First-principles data

Within GGA-PBEsol, 2H-silicon carbide is found to have a shear modulus (Hill average) of 184.7 GPa, a Young's modulus (Hill average) of 434.2 GPa, an elastic constant C11 of 504.3 GPa, an elastic constant C12 of 111.0 GPa and an elastic constant C13 of 57.40 GPa. As measured, SiC (alpha, P63mc) has a Young's modulus of 448 GPa (293 K). As measured, SiC (phase not stated) has a shear modulus of 169 GPa (296 K, listed among synthetic fibers).
Within PET-OMAD-S (machine-learned potential), NiAs-type PtSn [P63/mmc] (at 2 GPa) is found to have a shear modulus (Hill average) of 47.23 GPa, a Young's modulus (Hill average) of 127.8 GPa, an elastic constant C11 of 183.6 GPa, an elastic constant C12 of 130.6 GPa, an elastic constant C13 of 98.35 GPa and an elastic constant C33 of 292.3 GPa.
Within PET-OMAD-S (machine-learned potential), rock-salt sodium fluoride [Fm$\bar{3}$m] is found to have a shear modulus (Hill average) of 31.29 GPa, a Young's modulus (Hill average) of 76.54 GPa, an elastic constant C11 of 97.93 GPa, an elastic constant C12 of 20.11 GPa, an elastic constant C44 of 27.04 GPa and a Poisson's ratio (Hill average) of 0.223. When it is measured, the shear modulus is 30.7 GPa, the Young's modulus is 79.01 GPa (single crystal), the C11 is 97 GPa (NaCl type, single crystal, 300 K), the C12 is 24.3 GPa (300 K), the C44 is 28.2 GPa (NaCl type, single crystal, 298 K) and the Poisson's ratio is 0.24.
TaP [I41md] was studied in GGA-PBEsol, where its shear modulus (Hill average) equals 123.4 GPa, its Young's modulus (Hill average) equals 311.8 GPa, its elastic constant C11 equals 371.9 GPa, its elastic constant C12 equals 182.2 GPa, its elastic constant C13 equals 145.9 GPa and its elastic constant C33 equals 306.0 GPa.
L12 lanthanum tristannide was studied in PET-OMAD-S (machine-learned potential), where its shear modulus (Hill average) equals 16.51 GPa, its Young's modulus (Hill average) equals 45.28 GPa, its elastic constant C11 equals 67.59 GPa, its elastic constant C12 equals 53.94 GPa, its elastic constant C44 equals 29.41 GPa and its Poisson's ratio (Hill average) equals 0.371. As measured, LaSn3 (Pm-3m) has a Young's modulus of 64 GPa (nanoindentation), a C11 of 70.5 GPa (295 K, inelastic neutron scattering), a C12 of 42 GPa (295 K, inelastic neutron scattering) and a C44 of 33.5 GPa (295 K, inelastic neutron scattering).
Within PET-OMat-S (machine-learned potential), the hafnium molybdenum titanium nitride Hf$_{2}$MoTiN$_{4}$ [I4/mmm] is found to have a shear modulus (Hill average) of 110.1 GPa, a Young's modulus (Hill average) of 291.1 GPa, an elastic constant C11 of 528.6 GPa, an elastic constant C12 of 140.4 GPa, an elastic constant C13 of 132.7 GPa and an elastic constant C33 of 582.6 GPa.
c-boron phosphide (uniaxially strained by -2% along [111]) was studied in GGA-PBEsol, where its shear modulus (Hill average) equals 167.6 GPa, its Young's modulus (Hill average) equals 383.6 GPa, its energy relative to the unstrained cell equals 6.570 meV/atom, its uniaxial stress, positive in tension equals -8.602 GPa and its Poisson's ratio (Hill average) equals 0.145. Experimentally, unstrained BP (F-43m) has a shear modulus of 136 GPa, a Young's modulus of 362 GPa (polycrystal, nanoindentation) and a Poisson's ratio of 0.19.
the hafnium tungsten carbide HfWC [P3m1] was studied in PET-MAD-S 1.6 (machine-learned potential), where its shear modulus (Hill average) equals 111.0 GPa, its Young's modulus (Hill average) equals 287.4 GPa, its elastic constant C11 equals 416.6 GPa, its elastic constant C12 equals 124.8 GPa, its elastic constant C13 equals 147.6 GPa and its elastic constant C33 equals 432.0 GPa.